DFT results

crystal	space group	case	experimental value	functional	result
FeNb2S6	#8	+1.6% [010] uniaxial strain	-	vdW-DF-C09	calculated smallest direct gap 1.183 eV
BaAg2SiSe2Te2	#42	+1% [001] uniaxial strain	-	HSE	calculated smallest direct gap 1.499 eV; strain energy Es 0.184 meV per atom; uniaxial stress (tension positive) 0.224 GPa
CGa4Cl6O	#160	under an applied pressure of 1 GPa	-	r²SCAN+D4	calculated smallest direct gap 3.033 eV
monoclinic ZrO2	-	under +4.5% shear between [100] and [010]	unstrained ZrO2 (monoclinic, P21/c): smallest direct gap 5.3 eV (electron energy loss spectroscopy)	MN15	calculated smallest direct gap 7.109 eV
PtS	P42/mmc	-1.5% biaxial strain in the (001) plane	unstrained PtS (P42/mmc): optical gap 0.8 eV (300 K, direct)	GGA-PBEsol	calculated smallest direct gap 0.469 eV
HfO3	#63	+1% (010) biaxial strain	-	TPSS	calculated smallest direct gap 3.576 eV
ZnNbVO6	#8	-1% [100] uniaxial strain	-	rSCAN	calculated smallest direct gap 2.796 eV
orthorhombic CaZrO3	Pnma	+1.6% uniaxial strain along [010], other dimensions held	-	r²SCAN	calculated smallest direct gap 4.561 eV
SrCaFeH6	#216	-	-	HSE	calculated smallest direct gap 3.885 eV
Ba4Zr3O10	I4/mmm	at 12 GPa	-	r²SCANh	calculated smallest direct gap 4.757 eV
Mg2PbHg4Te7	R3m	on the lattice of Mg2CdHg4Te7	-	HSE	calculated smallest direct gap 0.723 eV
Li2HgSnS2Te2	Fmm2	-	-	HSE	calculated smallest direct gap 1.151 eV; 50th-percentile optical transition energy 5.409 eV
Ca2TiSnO6	#225	-	-	HSEsol	calculated smallest direct gap 4.839 eV
Sb4SSeTe4	#160	-	-	HSE	calculated smallest direct gap 0.223 eV
C29H23OP	#9	under an applied pressure of 2 GPa	-	DFT-LDA	calculated smallest direct gap 3.371 eV
SrZrTeO6	#149	-	-	GGA-PBEsol	calculated smallest direct gap 2.767 eV
okayamalite (Ca2B2SiO7)	-	-	-	evGW@r²SCAN	calculated smallest direct gap 9.506 eV
Mg2Ga2S2Se3	#164	-	-	optPBE-vdW	calculated smallest direct gap 0.510 eV
MgCdSeTe	R3m	+2% biaxial strain in the (10-10) plane, other dimensions held	-	HSE	calculated smallest direct gap 1.635 eV; strain energy Es 6.775 meV per atom; avg. in-plane stress (+ = tension) 1.806 GPa
C8H7BrO2Ru	P-1	at 2 GPa	-	r²SCAN+D3(BJ)	calculated smallest direct gap 2.785 eV
C8H7BrO2	#2	-2% (001) biaxial strain	-	HSE06+D3(BJ)	calculated smallest direct gap 3.300 eV
AuS2Cl	#20	-1% [100] uniaxial strain	-	DD-r²SCANH	calculated smallest direct gap 2.010 eV; 50th-percentile optical transition energy 3.584 eV
MgCd5Se6	#21	-	-	GLLB-SC	calculated smallest direct gap 1.907 eV
K2InAsI6	#146	-	-	revM06	calculated smallest direct gap 2.248 eV